First-principles data

With r2SCAN meta-GGA, we obtain for LaLuO$_{8}$V$_{2}$ (I$\bar{4}$m2) (remark: without LO-TO splitting) a highest phonon wavenumber at q = 0 (without LO–TO splitting) of 915 1/cm. Calculations on scandium disilicide (Cmcm) with HSEsol yield a computed energy gap of 0.00 eV. Calculations on Ga$_{3}$Mg$_{2}$Ru (R$\bar{3}$m) (-2% isotropic strain within the (0001) plane) with r2SCAN meta-GGA yield an a of 5.130 Å, a lattice constant c of 12.56 Å, a crystallographic density D$_{x}$ of 6.243 g/cm³, a mean nearest-neighbour (NN) spacing of 2.689 Å, a minimum first-shell coordination distance d$_{min}$ of Ga of 2.565 Å and a longest Ga bond length in the first coordination shell of 3.051 Å. With DFT (PBEsol), we obtain for bcc indium an electronic density of states near the Fermi level (within about 0.4 eV) of 0.456 states/eV per atom, an orientationally averaged unscreened plasma frequency of 10.66 eV and a direction-averaged ρλ of 6.861 10⁻¹⁶ Ω m². In the lab, In (I4/mmm) shows a plasma energy of 10.9 eV (unrestricted Drude plus two-Lorentz fit). With PET-OMat-S (machine-learned potential), we obtain for AuIn$_{2}$Ni (R3m) a lowest optical phonon frequency at Γ (imaginary shown as negative) of 44.73 1/cm. Calculations on Ba$_{3}$OS$_{3}$SeSi (R3m) with r2SCAN meta-GGA yield a one-third of the trace of the high-frequency dielectric tensor of 4.290, a n$_{∞}$ (orientational average) of 2.071 and a double refraction (n$_{e}$ − n$_{o}$) of -0.155. With PET-MAD-S 1.6 (machine-learned potential), we obtain for Au$_{5}$F$_{8}$La (I$\bar{4}$m2) (remark: without LO-TO splitting) a highest phonon wavenumber at q = 0 (without LO–TO splitting) of 468 1/cm. Calculations on AsKNaRb (F$\bar{4}$3m) with HSE12s yield a computed energy gap of 0.31 eV. With RS-DDH, we obtain for ScAlN2 (P3m1) (+2% biaxial strain in the (11-20) plane, other dimensions held) a computed energy gap of 4.30 eV. Calculations on CoPt$_{3}$ (C2/m) (+2.4% isotropic strain within the (001) plane) with DFT (PBEsol) yield a net spin moment of 0.72 Bohr magnetons per atom. Experiment gives unstrained Co0.25Pt0.75 (Pm-3m) a saturation moment per atom of 0.61 μB. With PET-MAD-S 1.6 (machine-learned potential), we obtain for Fr3Cs3H2Cl4 (C2/m) an enthalpy of formation of -1.53 eV/atom. With r2SCAN meta-GGA, we obtain for TiCu (Cmmm) an enthalpy of formation of -0.06 eV/atom. Experimentally, TiCu (P4/nmm) has a formation enthalpy of -0.115 eV/atom (powder, calorimetry).